{"formula": "Al₂O₆ScY", "sg": "P-3m1, #164", "xc": "PBE", "density [g/cm³]": 4.170, "mean distance to the nearest neighbour [Å]": 1.937, "lattice constant a [Å]": 3.359, "lattice constant c [Å]": 11.57, "mean distance from the Sc site to its 6 nearest neighbours [Å]": 2.167}
{"formula": "HfAg5Sn2", "sg": "Pmm2", "xc": "r²SCAN", "density [g/cm³]": 10.19, "mean distance to the nearest neighbour [Å]": 2.914, "lattice constant a [Å]": 4.707, "lattice constant b [Å]": 5.891, "lattice constant c [Å]": 5.612, "mean distance from the Hf site to its 12 nearest neighbours [Å]": 3.048}
{"formula": "ordered Cd₀.₅Zn₀.₅SiSe₃", "sg": "R3, #146", "xc": "PBEsol", "density [g/cm³]": 5.449, "mean distance to the nearest neighbour [Å]": 2.424, "lattice constant a [Å]": 6.369, "lattice constant c [Å]": 18.42, "mean distance from the Se site to its first shell of neighbours [Å]": 2.449}
{"formula": "NiTe₂Zn", "sg": "R3m, #160", "xc": "LDA", "density [g/cm³]": 6.567, "mean distance to the nearest neighbour [Å]": 2.466, "lattice constant a [Å]": 4.067, "lattice constant c [Å]": 20.09, "mean distance from the Ni site to its 4 nearest neighbours [Å]": 2.441}
{"formula": "ordered Zn₀.₂₅Cd₀.₇₅O", "sg": "P-43m, #215", "case": "+1% biaxial strain parallel to (001)", "xc": "PBE", "density [g/cm³]": 6.203, "mean distance to the nearest neighbour [Å]": 2.091, "shortest distance from O to its first shell of neighbours [Å]": 2.014, "longest distance from O to its first shell of neighbours [Å]": 2.221, "strain normal to the (001) plane [%]": -1.675}
{"formula": "Ba₂NbO₆Sb", "sg": "Amm2, #38", "xc": "r²SCAN", "density [g/cm³]": 6.435, "mean distance to the nearest neighbour [Å]": 2.159, "lattice constant a [Å]": 8.389, "lattice constant b [Å]": 5.993, "lattice constant c [Å]": 6.008, "mean distance from the Sb site to its 6 nearest neighbours [Å]": 2.174}
{"formula": "CdHg3S4", "sg": "P3m1", "xc": "PBEsol", "density [g/cm³]": 6.896, "mean distance to the nearest neighbour [Å]": 2.542, "lattice constant a [Å]": 4.157, "lattice constant c [Å]": 13.56, "mean distance from the Hg site to its 4 nearest neighbours [Å]": 2.548}
{"formula": "CsCl-type MnNi", "case": "-1% biaxial strain parallel to (001)", "xc": "PBE", "density [g/cm³]": 7.589, "mean distance to the nearest neighbour [Å]": 2.528, "shortest distance from Mn to its first shell of neighbours [Å]": 2.528, "longest distance from Mn to its first shell of neighbours [Å]": 2.528, "strain normal to the (001) plane [%]": 1.835}
{"formula": "As₂CaCdCo", "sg": "I-4m2, #119", "xc": "PBE", "density [g/cm³]": 5.870, "mean distance to the nearest neighbour [Å]": 2.740, "lattice constant a [Å]": 4.041, "lattice constant c [Å]": 12.52, "mean distance from the Cd site to its 4 nearest neighbours [Å]": 2.623}
{"formula": "α-GeSe", "sg": "Pnma", "xc": "rVV10", "density [g/cm³]": 5.020, "mean distance to the nearest neighbour [Å]": 2.617, "lattice constant a [Å]": 11.27, "lattice constant b [Å]": 3.945, "lattice constant c [Å]": 4.511, "mean distance from the Ge site to its 3 nearest neighbours [Å]": 2.629, "experiment": "density 5.6 g/cm³ (orthorhombic, 298 K), a = 10.79, b = 3.82, c = 4.38 Å (diffraction, on the paper's own axes)"}
{"formula": "FeLa₂O₆Ti", "sg": "Fm-3m, #225", "xc": "PBE", "density [g/cm³]": 6.392, "mean distance to the nearest neighbour [Å]": 2.123, "lattice constant a [Å]": 7.917, "mean distance from the Ti site to its 6 nearest neighbours [Å]": 1.946}
{"formula": "Ge₂PbSe₃", "sg": "P-3m1, #164", "xc": "PBE", "density [g/cm³]": 6.521, "mean distance to the nearest neighbour [Å]": 2.889, "lattice constant a [Å]": 4.118, "lattice constant c [Å]": 10.22, "mean distance from the Se site to its 6 nearest neighbours [Å]": 2.928}
{"formula": "Co₂LaSi", "sg": "R-3m, #166", "xc": "PBEsol", "density [g/cm³]": 7.068, "mean distance to the nearest neighbour [Å]": 2.449, "lattice constant a [Å]": 3.969, "lattice constant c [Å]": 14.72, "mean distance from the Co site to its 6 nearest neighbours [Å]": 2.367}
{"formula": "SnTi₃", "sg": "Pm-3m, #221", "xc": "PBEsol", "density [g/cm³]": 6.263, "mean distance to the nearest neighbour [Å]": 2.908, "lattice constant a [Å]": 4.112, "mean distance from the Sn site to its 12 nearest neighbours [Å]": 2.908, "experiment": "SnTi3 (P63/mmc): density 6 g/cm³"}
{"formula": "hexagonal GST-147", "sg": "P-3m1, #164", "xc": "rev-vdW-DF2", "density [g/cm³]": 6.363, "mean distance to the nearest neighbour [Å]": 3.032, "lattice constant a [Å]": 4.307, "lattice constant c [Å]": 23.60, "mean distance from the Sb site to its 6 nearest neighbours [Å]": 3.107, "experiment": "density 6.503 g/cm³ (trigonal, calculated from lattice parameters), a = 4.21, c = 23.65 Å (hexagonal)"}
{"formula": "Ni2InSn", "sg": "Fm-3m", "case": "-2% biaxial strain in the (001) plane", "xc": "PBE", "density [g/cm³]": 9.290, "mean distance to the nearest neighbour [Å]": 2.733, "shortest distance from In to its first shell of neighbours [Å]": 2.733, "longest distance from In to its first shell of neighbours [Å]": 2.733, "strain normal to the (001) plane [%]": 2.917}